DFT results

| Compound | Symmetry | System | Theory | Result | lab value |
|---|---|---|---|---|---|
| TaN | P6_3mc, hexagonal | - | r2SCAN meta-GGA | average volume per atom 12.9 Å³/atom | TaN (P6/mmm): volume = 11.31 Å³/atom (diffraction) |
| Ba2InPO6 | P4/mmm, tetragonal | - | HSEsol | calculated direct band gap 2.834 eV | - |
| In2PAs | P-4m2 | +0.8% biaxial strain in the (110) plane | DFT-LDA | average volume per atom 26.3 Å³/atom | - |
| GeO2 | I-4m2, tetragonal | - | DFT-LDA | E_form -1.86 eV per atom | GeO2 (phase not stated): formation enthalpy = -580 kJ/mol (298 K) |
| CuAu-ordered InGaSb2 | P-4m2, tetragonal | +3.6% shear strain between [110] and [001] | CHGNet 0.3.0 (machine-learned potential) | energy relative to the unstrained structure -0.311 meV atom⁻¹; tangential stress -0.060 GPa | - |
| LaCuS2 | P2_1/c, monoclinic | -2% uniaxial strain along [010] | HSE06 hybrid DFT | calculated direct band gap 2.287 eV | - |
| Sn5MgO6 | P4mm, tetragonal | - | r2SCAN+D3(BJ) | CBM effective mass 0.37 m0 | - |
| 1T-SnSe2 | P-3m1 | +1% uniaxial strain along [11-20] | MACE-MPA-0+D3(BJ) (machine-learned potential) | lowest q = 0 optical phonon frequency ν_opt (minus sign if imaginary) 116.1 cm-1 | - |